Calculated properties

HSE gives AlBP2 in Pmn21 (+1.5% uniaxial strain along [100]) a theoretical E_gap of 1.37 eV. vdW-DF3-opt2 gives layered perovskite Rb2MgF4 a theoretical E_gap of 6.33 eV. HSEsol gives CuV2O6 in P-1, triclinic (uniaxial strain ε = +0.5% along [001]) a theoretical E_gap of 3.37 eV. r²SCAN predicts that LaGd2In in P4/mmm, tetragonal (remark: not the ground state) has a theoretical E_gap of 0.00 eV. DFT-LDA gives MoFeCoPb in F-43m, cubic a theoretical E_gap of 0.00 eV. r²SCAN predicts that MnCo4Ga3 in R-3m, rhombohedral (biaxially strained by -3.6% in the (0001) plane) has a theoretical E_gap of 0.00 eV. HISS predicts that C49 TiSi2 in Cmcm (-1% biaxial strain in the (100) plane) has a theoretical E_gap of 0.00 eV. In experiments on unstrained TiSi2 (C49, Cmcm), the band gap is 0 eV (metallic, no gap). HSE gives MoPd6Zn in P4/mmm, tetragonal a theoretical E_gap of 0.00 eV. HSE predicts that ordered Hf0.5Zr0.25Ti0.25O2 in Cmm2, orthorhombic has a theoretical E_gap of 4.28 eV. HSE gives YScAl2N4 in C2/m, monoclinic (biaxially strained by +1.5% in the (001) plane) a theoretical E_gap of 1.85 eV. DFT-LDA predicts that orthorhombic V2O5 in Pmmn, orthorhombic (biaxially strained by +0.5% in the (001) plane) has a theoretical E_gap of 1.70 eV. As measured, unstrained V2O5 (Pmmn) has a band gap of 2.17 eV. r²SCAN+D3(BJ)-ATM predicts that BiTaO4 in Cmc2_1, orthorhombic has a theoretical E_gap of 3.24 eV. When BiTaO4 (phase not stated) is measured, the band gap is 2.6 eV. DD-PBE0+SOC gives TeO3 in Pnnm a theoretical E_gap of 3.18 eV. In experiments on TeO3 (VF3-type rhombohedral (phase I, beta-TeO3), R-3c), the band gap is 3.25 eV (powder). r²SCAN gives MgYScHfO6 in R3, rhombohedral a theoretical E_gap of 5.15 eV. rev-vdW-DF2 predicts that Cd3In3P3SeS2 in Cm, monoclinic has a theoretical E_gap of 0.40 eV. DFT-LDA predicts that Cu2CdSiSeTe3 in Cm has a theoretical E_gap of 0.32 eV. r²SCAN+SOC predicts that W3Te4 in P6_3/m, hexagonal (at the lattice parameters of Nb3Te4) has a theoretical E_gap of 0.00 eV. DFT-LDA predicts that CoPd3 in P4/mmm, tetragonal (biaxially strained by -1% in the (001) plane) has a theoretical E_gap of 0.00 eV. HSE gives Sr2NiO3 in Immm a theoretical E_gap of 2.73 eV. MS2 gives NaCaCdP in F-43m (remark: doubtful: the gap is so narrow that the bands may be crossed or inverted) a theoretical E_gap of 0.13 eV. r²SCAN gives ordered BeCd0.25Zn0.75S2 in P3m1, trigonal a theoretical E_gap of 2.69 eV. HSE predicts that Cs3RbTe2 in P-4m2 has a theoretical E_gap of 2.50 eV. DFT-LDA predicts that MgBe2P2 in P-3m1, trigonal has a theoretical E_gap of 0.47 eV. r²SCAN predicts that TiPtCu4 in F-43m, cubic (shear strain of +1.5% between the [110] and [001] directions) has a theoretical E_gap of 0.00 eV.